Computed values

| Formula | Symmetry | System | observed | Method | Result |
|---|---|---|---|---|---|
| rock-salt ScP | Fm-3m | - | density 3.28 g/cm³ (X-ray), a = 5.312 Å (X-ray diffraction) | DFT (PBEsol) | density 3.478 g/cm³; average nearest-neighbor distance 2.627 Å; length of lattice vector a 5.254 Å; P-site bond length averaged over the 6 nearest neighbours 2.627 Å |
| NaCl-type SrO | - | (001)-plane biaxial strain: +0.75% | unstrained SrO (rock salt, Fm-3m): density 5.009 g/cm³ (298 K, X-ray density) | DFT (PBEsol) | density 5.063 g/cm³; average nearest-neighbor distance 2.552 Å; d_min(O–first shell) 2.552 Å; longest O bond length in the first coordination shell 2.581 Å; ε_zz (z normal to the (001) plane) -0.387 % |
| HfSnTiN3 | I4mm | - | - | DFT (r2SCAN) | density 9.152 g/cm³; average nearest-neighbor distance 2.205 Å; length of lattice vector a 3.151 Å; lattice parameter c 14.15 Å; Sn-site bond length averaged over the 6 nearest neighbours 2.273 Å |
| TiMg2SiO6 | R3 | - | - | DFT (PBEsol) | density 3.861 g/cm³; average nearest-neighbor distance 1.858 Å; length of lattice vector a 4.922 Å; lattice parameter c 13.56 Å; mean Ti–neighbor distance (6 nearest neighbors) 1.966 Å; mean Si–neighbor distance (6 nearest neighbors) 1.812 Å |
| Al2GaScN4 | R3m | - | - | DFT (PBEsol) | density 5.007 g/cm³; average nearest-neighbor distance 2.084 Å; length of lattice vector a 2.982 Å; lattice parameter c 29.03 Å; Ga-site bond length averaged over the 6 nearest neighbours 2.110 Å |
| BeHf3 | P6_3/mmc | - | - | DFT (PBEsol) | density 12.41 g/cm³; average nearest-neighbor distance 2.870 Å; length of lattice vector a 5.917 Å; lattice parameter c 4.805 Å; mean Be–neighbor distance (12 nearest neighbors) 2.936 Å; mean Hf–neighbor distance (12 nearest neighbors) 2.959 Å |
| CuAu3 | Pm-3m | - | a = 3.965 Å (diffraction) | DFT (PBEsol) | density 17.36 g/cm³; average nearest-neighbor distance 2.808 Å; length of lattice vector a 3.971 Å; Cu-site bond length averaged over the 12 nearest neighbours 2.808 Å |
| BaSr3S4 | Pm-3m | - | - | DFT (PBEsol) | density 3.906 g/cm³; average nearest-neighbor distance 3.039 Å; length of lattice vector a 6.079 Å; mean Ba–neighbor distance (6 nearest neighbors) 3.039 Å; mean Sr–neighbor distance (6 nearest neighbors) 3.039 Å |
| Pb3SnO8 | Immm | - | - | DFT (PBEsol) | density 8.781 g/cm³; average nearest-neighbor distance 2.113 Å; length of lattice vector a 6.729 Å; b 6.980 Å; lattice parameter c 6.991 Å; mean Pb–neighbor distance (6 nearest neighbors) 2.174 Å |
| B2AlSb3 | I-4m2 | - | - | DFT (PBEsol) | density 5.353 g/cm³; average nearest-neighbor distance 2.364 Å; length of lattice vector a 3.888 Å; lattice parameter c 16.99 Å; B-site bond length averaged over the 4 nearest neighbours 2.318 Å |
| NbW2 | P-3m1 | - | - | DFT (PBEsol) | density 15.76 g/cm³; average nearest-neighbor distance 2.756 Å; length of lattice vector a 4.508 Å; lattice parameter c 2.757 Å; Nb-site bond length averaged over the 8 nearest neighbours 2.762 Å |
| ReP2 | P6_3/mmc | - | ReP2 (phase not stated): density 8.33 g/cm³ | DFT (PBEsol) | density 8.916 g/cm³; average nearest-neighbor distance 2.408 Å; length of lattice vector a 3.762 Å; lattice parameter c 7.541 Å; P-site bond length averaged over the 3 nearest neighbours 2.442 Å |